Within HSE06+D3, C2H7N3O2 [P-1, #2] is found to have a mean electron effective mass of 3.16 m_e.
Within rVV10, C28H26N4S4 [P-1, #2] (under 1.5 GPa) (remark: doubtful: the cell isn't fully relaxed; without LO-TO splitting) is found to have a highest zone-center phonon frequency of 3034 cm-1.
μ-Nb6Co7 [R-3m] (-2% uniaxial strain along [0001]) was studied in GGA-PBEsol, where its density of states within about 0.4 eV of the Fermi level equals 1.212 states/eV per atom, its spin polarisation near the Fermi level equals -4.24 %, its largest spin moment on one atom equals 0.849 μB, its energy relative to the unstrained cell equals 5.732 meV/atom and its uniaxial stress, positive in tension equals -6.838 GPa.
LaCe2Sn3Bi6 [C2/m, #12] (+3% [010] uniaxial strain, lateral dimensions fixed) was studied in HISS, where its calculated band gap equals 0.00 eV.
Within r²SCAN, K2FeFCl4 [P4/mmm] (remark: not the ground state; doubtful: two programs disagree under PBEsol) is found to have a median energy of the optical transitions of 9.545 eV.
V2GaS4 [I41/amd] (-2% uniaxial strain along [110]) was studied in GGA-PBEsol, where its volume equals 17.4 Å³/atom.
CrAg2 [Cmcm, #63] was studied in SevenNet-0 (machine-learned potential) (remark: not the ground state), where its formation energy equals 0.32 eV/atom.
Within HSEsol, WRu5Al4 [P4/mmm, #123] is found to have a density of states within about 0.2 eV of the Fermi level of 0.398 states/eV per atom.
NiPO4 [I41md] was studied in HSE06, where its calculated band gap equals 2.02 eV.
Co2C [Pnnm, #58] (uniaxial strain ε = -0.75% along [100]) was studied in GGA-PBEsol (remark: doubtful: the average over energy may be far from the value at the Fermi level itself, and can even change the other way), where its density of states within about 0.2 eV of the Fermi level equals 0.904 states/eV per atom.
Mg4MnSe4Te [I-4] was studied in PBEsol0, where its net magnetic moment equals 0.50 μB/atom.
Within LDA, Li7Cu [C2/m] is found to have a density of states within about 0.2 eV of the Fermi level of 0.444 states/eV per atom.
Within GGA-PBEsol, ScAuSnS3 [Cmcm, #63] (constrained to the YAuSnS3 lattice) is found to have a calculated smallest direct gap of 1.036 eV.
Ca2AgBiTe4 [P2/m, #10] was studied in AM05, where its hole mass (harmonic mean over directions) equals 0.270 m_e.
Within PET-MAD-S 1.6 (machine-learned potential), In3GaAs2Sb2 [Pmm2, #25] is found to have a lowest optical phonon at the zone centre (negative if imaginary) of 38.37 cm⁻¹.
CH2ClI [Pna21, #33] (under 2 GPa) was studied in r2SCAN+D4, where its mean electron effective mass equals 1.15 m_e.
Within HISS, C6H12N2S4 [P-1, #2] (under 2 GPa) (remark: doubtful) is found to have a mean electron effective mass of 0.56 m_e.
Ir2NiSn [P4/mmm, #123] was studied in AM05, where its calculated band gap equals 0.00 eV.
Within optB86b-vdW, W2SSe2Te [P3m1, #156] is found to have a volume of 21.0 Å³/atom.
RuRhNiAg [Cmm2] was studied in RPA@r2SCAN (remark: doubtful: it includes the strain energy of another functional's geometry), where its formation energy equals 0.35 eV/atom.
Within HSE06, HfO2 [P42/nmc, #137] (+1.6% [110] uniaxial strain, lateral dimensions fixed) (remark: doubtful: two programs disagree under PBEsol) is found to have an energy relative to the unstrained cell of 4.216 meV/atom.
Within r²SCAN, Au2HgGeS4 [I-42m, #121] is found to have a density of 7.247 g/cm³, a mean distance to the nearest neighbour of 2.360 Å, a lattice constant a of 5.695 Å, a lattice constant c of 11.24 Å and a mean distance from the Au site to its 4 nearest neighbours of 2.491 Å.
Within LDA, HP3-SiS2 (under 1.5 GPa) is found to have a calculated smallest direct gap of 2.966 eV.
Sr2CuO2ClBr [I4mm, #107] was studied in rSCAN, where its density of states within about 0.2 eV of the Fermi level equals 0.122 states/eV per atom.
Within r²SCAN, Pb3SnSe3Te [Amm2, #38] (ε_biax = -3% in the (001) plane) is found to have a lattice constant a of 4.272 Å, a lattice constant b of 12.09 Å, a lattice constant c of 9.010 Å, a density of 7.883 g/cm³, a mean distance to the nearest neighbour of 2.997 Å and a strain normal to the (001) plane of 2.274 %.
Within GGA-PBEsol, LuNi5 [P6/mmm, #191] (uniaxial strain ε = +1% along [0001]) is found to have a volume of 12.8 Å³/atom. Experiment gives unstrained LuNi5 (P6/mmm) a volume of 13.39 Å³/atom (diffraction).
Within SevenNet-0 (machine-learned potential), NiPtSi2 [Pmn21, #31] is found to have a formation energy of -0.60 eV/atom.
Ba2CdO3 [I4/mmm, #139] was studied in TASK, where its hole mass (harmonic mean over directions) equals 1.065 m_e.
Within r²SCAN, Lu2Pt3Pd3 [Pmmm, #47] is found to have a calculated band gap of 0.00 eV.
Within GGA-PBEsol, MnNbCo4 [F-43m, #216] is found to have a net magnetic moment of 1.18 μB/atom.
Within OFR2, wurtzite CdSe (uniaxial strain ε = +1.2% along [1-100]) is found to have a volume of 28.3 Å³/atom. In the lab, unstrained CdSe (P63mc) shows a volume of 28.05 Å³/atom (diffraction).
Hg4P2BrCl [I-4, #82] was studied in HSE12s, where its calculated smallest direct gap equals 1.656 eV.